DFT results

Ag2CuNTe4 (space group I-42m); HSE; electronic DOS in a window of about ±0.4 eV centered on the Fermi energy: 0.525 states/eV per atom
MgAg5 (space group P-62m); GGA-PBEsol; electronic DOS in a window of about ±0.2 eV centered on the Fermi energy: 0.278 states/eV per atom
SrSbO3 (space group C2/m); r²SCAN; B0: 142 GPa
MgZrS2 (space group P63/mmc); GGA-PBEsol; softest optical mode frequency at q = 0 (negative if unstable): 84.19 cm⁻¹
La2Pd2Ag (space group Cmmm), -1% (001) biaxial strain; r2SCAN-L; electronic DOS in a window of about ±0.2 eV centered on the Fermi energy: 0.711 states/eV per atom
W2CrMn3 (space group R-3m); PBEsol+DMFT; calculated bandgap: 0.00 eV
Hf4MnPd3 (space group P4/mmm); HSE; V/N: 17.6 Å^3/atom
NbMoAl6 (space group P4/mmm); MACE-MPA-0 (machine-learned potential); V/N: 15.0 Å^3/atom
TiMnSe4 (space group P2/m); HSE (remark: doubtful: it includes the strain energy of another functional's geometry); E_form: -0.85 eV/atom
D019 Fe3Ga, -3% (0001) biaxial strain; CHGNet 0.3.0 (machine-learned potential); V/N: 11.6 Å^3/atom; vs experimental value: unstrained Fe3Ga (Pm-3m): volume = 12.67 Å³/atom (diffraction)
Mg4Rh2PtAu (space group R-3m); PBEsol+DMFT; largest lasting magnetic moment of any d shell in the paramagnetic regime: 0.017 Bohr magnetons; largest equal-time local magnetic moment of any d shell: 0.958 Bohr magnetons; mass enhancement factor: 1.040
C18H10Cl2N2 (space group P21/c); r2SCAN+D3(BJ); V/N: 10.1 Å^3/atom; vs experimental value: volume = 10.05 Å³/atom (113 K, diffraction)
Rb2LaBiTe4 (space group P2/m), at p = 1 GPa; GGA-PBEsol (remark: doubtful); electron effective mass: 0.25 mₑ
V5Ga4 (space group I4/mmm), +2.25% (001) biaxial strain; r²SCAN; calculated bandgap: 0.00 eV
V2Co4PtGeSi4 (space group I4mm), at 2.5 GPa; PBEsol+DMFT; largest lasting magnetic moment of any d shell in the paramagnetic regime: 0.384 Bohr magnetons; largest equal-time local magnetic moment of any d shell: 1.871 Bohr magnetons; mass enhancement factor: 1.407
ZrCo2Sb (space group P63/mmc); GGA-PBEsol; E_form: -0.47 eV/atom